We ran AM05 on monoclinic Ga1 In3 Se2 Te2 [No. 5] and found that its V/N is 29 Å^3/atom. Measurements on bulk B1 Ti1 (Pnma) find a band gap of 0 eV (a metal, no gap). We ran DFT-PBE on the orthorhombic B1 Ti1(0 0 1) surface [No. 62] (11.3 Å thick film) and found that its calculated band gap Eg is 0.0 eV. When neutral interstitial O in anatase TiO2 [No. 141] (30-site supercell, μ_O at the O-rich limit) is calculated with DFT-PBEsol, the formation energy E_f is 1.1 eV. When the (10-10) surface of Li5Al4 [P-3m1] (11.5 Å film) is calculated with PBE+D3(BJ) (remark: doubtful: it includes the strain energy of another functional's geometry), the E_surf is 1.2 J/m2. When GaAlB4As6 [Cm] is calculated with DFT-PBE, the crystallographic density Dx is 4.837 g cm⁻³, the mean nearest-neighbour (NN) spacing is 2.159 Å, the lattice constant a is 13.60 Å, the cell parameter along the b axis is 3.578 Å, the lattice parameter c is 8.638 Å and the interaxial angle β in the conventional cell is 105.6 °. We ran DFT-r2SCAN on a neutral missing N atom (next to 6 Hf) in orthorhombic C2 Hf3 N2 Zr1 [No. 25] (calculated in a cell of 32 atoms) and found that its DOS within ~0.4 eV of EF is 0.218 states/eV per atom. When N at the C position (next to 1 Si and 3 Ta) in trigonal C2 Si1 Ta1 [No. 156] (site fraction 1/16) is calculated with optB88-vdW, the DOS within ~0.4 eV of EF is 0.274 states/eV per atom. When Bi substituting for Sn (site 2 of 2) in HfTiSn2S8 [P1] (1 in 4) is calculated with PBE+D3(BJ), the lattice constant a is 3.605 Å, the cell parameter along the b axis is 6.349 Å, the lattice parameter c is 12.04 Å, the ⟨dNN⟩ (dopant site, 6-fold coordination) is 2.681 Å and the relative change in mean atomic volume is 1.669 %. We ran rSCAN on monoclinic Ga4 S2 Se1 Te1 [No. 6] and found that its calculated band gap Eg is 1.5 eV. We ran revPBE+D3(BJ) on the (100) surface of LaSH [P4/nmm] (16.3 Å film) (remark: doubtful: it includes the strain energy of another functional's geometry) and found that its E_surf is 1.4 J/m2. When the (010) surface of HfTiSi2 [Pmc21] (10.2 Å film) is calculated with RPBE, the work function is 3.5 eV. Experimentally, SnSe (orthorhombic (GeS-type, Pnma)) has an electron affinity of 4.03 eV ((100) face, photoemission plus optical absorption). When an ultrathin sheet of orthorhombic SnSe [No. 62] (layer count 4) is calculated with rev-vdW-DF2, the CBM depth below vacuum is 3.9 eV.